DFT (PBE) gives SiGe in #8 ((001) plane strained biaxially by +1%) a hole effective mass (harmonic mean over directions) of 0.122 m_0, an elastic strain energy of 2.359 meV atom⁻¹ and a mean in-plane normal stress in the tension-positive convention of 1.697 GPa.
PBE+U gives Rb$_{4}$Ni$_{2}$O$_{5}$ in #14 a total magnetic moment per atom of 0.00 μB/atom.
DFT (PBEsol) predicts that Li$_{9}$P$_{2}$N in #166 (biaxially strained by +3% in the (10$\bar{1}$0) plane, cell otherwise fixed) has a minimum optical phonon frequency ω$_{min}$ at the Γ point (imaginary modes negative) of -51.96 1/cm.
DFT (PBEsol) gives Ga2AlAs3 in Imm2 (+1.6% uniaxial strain along [010]) a length of lattice vector a of 4.024 angstrom, a unit cell dimension b of 12.26 angstrom, a length of lattice vector c of 5.640 angstrom, a theoretical density of 4.668 g/cm3, a mean nearest-neighbour distance of 2.464 angstrom and a shortest As–neighbor distance in the first coordination shell of 2.459 angstrom.
DFT (PBE) gives MgPb$_{4}$Se$_{3}$Te$_{2}$ in #8 a length of lattice vector a of 13.89 angstrom, a unit cell dimension b of 6.338 angstrom, a length of lattice vector c of 9.832 angstrom, a theoretical density of 7.289 g/cm3, a mean nearest-neighbour distance of 2.933 angstrom and a β angle of the conventional unit cell of 134.9 deg.
rVV10 gives CaCdPF in P4/nmm a formation enthalpy of -1.81 eV per atom.
DFT-LDA predicts that InB$_{2}$N$_{3}$ in #12 (remark: doubtful: the cells may differ in a second way, such as a distortion that only some of them made, so their differences needn't come from the stated change) has a formation enthalpy of -0.67 eV per atom.
DFT-LDA predicts that CaPt$_{5}$ in #191 ((11$\bar{2}$0) plane strained biaxially by +1%) has a DOS within ~0.2 eV of E$_{F}$ of 0.592 states/eV per atom.
DFT (PBEsol) gives Cu$_{4}$ICl$_{3}$ in #215 ((111) plane strained biaxially by -2%) a hole effective mass (harmonic mean over directions) of 0.593 m_0, an elastic strain energy of 3.973 meV atom⁻¹ and a mean in-plane normal stress in the tension-positive convention of -1.413 GPa.
DFT (PBE) predicts that Al$_{4}$As$_{3}$Sb in #8 (remark: doubtful: it includes the strain energy of another functional's geometry) has a formation enthalpy of -0.38 eV per atom.
DFT (r2SCAN) gives Al2RuFeO6 in C2/m a DOS within ~0.2 eV of E$_{F}$ of 0.459 states/eV per atom, a spin polarization around the Fermi energy of -1.64 % and a largest single-site spin moment (m$_{max}$) of 3.576 Bohr magnetons.
PBE+D3(BJ) predicts that CuH$_{4}$BiO$_{4}$ in #10 (remark: doubtful) has a DOS within ~0.2 eV of E$_{F}$ of 0.133 states/eV per atom.
DFT (r2SCAN) predicts that V$_{4}$C$_{3}$N in #221 (remark: doubtful: it includes the strain energy of another functional's geometry) has a formation enthalpy of -0.69 eV per atom.
PET-OMat-S (machine-learned potential) gives delta2-MoN ((10$\bar{1}$0) plane strained biaxially by -0.8%) an elastic strain energy of 2.625 meV atom⁻¹ and a mean in-plane normal stress in the tension-positive convention of -5.405 GPa.
DFT (r2SCAN) gives HfTiN$_{2}$ in #12 a formation enthalpy of -1.89 eV per atom.
DFT (PBEsol) predicts that NbZrCN in #123 (uniaxial [100] strain of -1.5%, laterally clamped) has a mean nearest-neighbour distance of 2.224 angstrom, a shortest Nb–neighbor distance in the first coordination shell of 2.224 angstrom and a maximum first-shell bond length around niobium of 2.267 angstrom.
PET-MAD-S 1.6 (machine-learned potential) predicts that InGa$_{2}$Al$_{3}$P$_{6}$ in #157 has an incompressibility of 78 GPa.
DFT (PBEsol) gives SbVCl4I4 in Pmmm (remark: doubtful: it includes the strain energy of another functional's geometry) a formation enthalpy of -0.75 eV per atom.
PW91 predicts that a sheet of Nb2SeTe3 has a DOS within ~0.2 eV of E$_{F}$ of 0.861 states/eV per atom.
PW91 gives 3C-SiC a mean atomic volume of 10.5 Å³ per atom. Experiment gives it a volume of 10.35 Å³/atom (diffraction).
DFT (r2SCAN) gives α-Ti in P63/mmc (+5.4% shear strain between [0001] and [1-100]) (remark: doubtful: differences from other cells or methods may come from unequal k-meshes, smearings or other settings; without LO-TO splitting) a top zone-centre optical mode of 179 1/cm.
DFT (PBEsol) predicts that SbFeO$_{2}$F$_{2}$ in #15 ((100) plane strained biaxially by +1%) (remark: doubtful) has a hole effective mass (harmonic mean over directions) of 1.002 m_0.
vdW-DF-cx gives WReS$_{4}$ in #187 (remark: doubtful: it includes the strain energy of another functional's geometry) a formation enthalpy of -0.73 eV per atom.
PET-OMat-S (machine-learned potential) predicts that Co$_{3}$Ag$_{3}$Sn$_{2}$ in #25 ((100) plane strained biaxially by +1%) has a mean atomic volume of 16.5 Å³ per atom.